DFT results

Li2TiN2 (P-3m1), +2.4% uniaxial strain along [1-100] | LDA+U | volume: 8.6 Å³/atom
Hf3ZrCl8 (R3m) | optB88-vdW | volume: 21.0 Å³/atom
Co$_{2}$Ti$_{3}$Ta (Fmm2) | vdW-DF3-opt2 | volume: 14.5 Å³/atom
Cu$_{2}$ScMg (Fm$\bar{3}$m), +2% (111) biaxial strain | SevenNet-l3i5 (machine-learned potential) | volume: 16.4 Å³/atom
Rh2In2Sn (P-3m1), -1.5% biaxial strain in the (0001) plane | GGA-PBEsol | volume: 18.5 Å³/atom
SnCoLa$_{2}$ (R3m) | r2SCAN+SOC | volume: 25.6 Å³/atom
SnPbO$_{3}$ (R3m) | HSE | volume: 13.8 Å³/atom [observed: SnPbO3 (Fd-3m): volume = 15.39 Å³/atom (diffraction)]
RhTa$_{5}$ (P4/mmm) | r²SCAN | volume: 17.2 Å³/atom
Cd$_{3}$PbSe$_{3}$Te (Pmm2), -1.5% (010) biaxial strain | r2SCAN+rVV10 | volume: 32.1 Å³/atom
AlW$_{2}$Mo$_{3}$ (P4/mmm) | r2SCAN+SOC | volume: 15.6 Å³/atom
MgK$_{2}$H$_{3}$F (Immm), -1% (001) biaxial strain | GGA-PBEsol | volume: 15.2 Å³/atom
VNbGe4 (C2/m) | HSE | volume: 15.2 Å³/atom